DFT results

When a random alloy of Cu2HgGe0.733Sn0.267S4 (I-42m) is calculated with HSE, the calculated band gap is 0.97 eV.
When LaSmNBr3 (#12) is calculated with r2SCAN+rVV10 (remark: 4f levels left out), the calculated band gap is 2.01 eV.
We ran HSE on a random alloy of Y0.625La0.375VO4 (#141) and found that its calculated band gap is 4.51 eV.
We ran HSE on a random alloy of ZnGeP0.5As1.5 (#122) and found that its calculated band gap is 1.34 eV.
When a random alloy of Ba3Bi0.5Sb0.5N (#194) is calculated with HSE, the calculated band gap is 1.42 eV.
When Bi2MnTe4 (bismuth manganese telluride) (#166) is calculated with r2SCAN+rVV10, the calculated band gap is 0.91 eV. In the lab, it shows a band gap of 0.17 eV (single crystal, 30 K, infrared interband onset).
We ran HSE on a random alloy of InSb0.111As0.889 (#216) and found that its calculated band gap is 0.36 eV.
When a random alloy of Ti0.633Zr0.367S3 (P21/m) is calculated with HSE, the calculated band gap is 1.39 eV.
We ran HSE on a random alloy of Sc2Te2.688S0.312 (Fddd) and found that its calculated band gap is 0.66 eV.
We ran r2SCAN+rVV10 on CuNb2S4 (P3m1) and found that its calculated band gap is 0.00 eV.
We ran r2SCAN+rVV10 on Ag2P2O5F2 (#15) and found that its calculated band gap is 2.47 eV.
We ran HSE on a random alloy of Y2Mo0.5Ti1.5O7 (Fd-3m) and found that its calculated band gap is 1.73 eV.
We ran r²SCAN on Au3In (Pmmn) and found that its calculated band gap is 0.00 eV.
We ran HSE on a random alloy of Mo0.125Nb1.875O5 (#15) and found that its calculated band gap is 2.01 eV.
We ran HSE on a random alloy of Y0.25In0.75TaO4 (P2/c) and found that its calculated band gap is 5.36 eV.
We ran HSE on a random alloy of CuGaTe0.208S1.792 (I-42d) and found that its calculated band gap is 1.94 eV.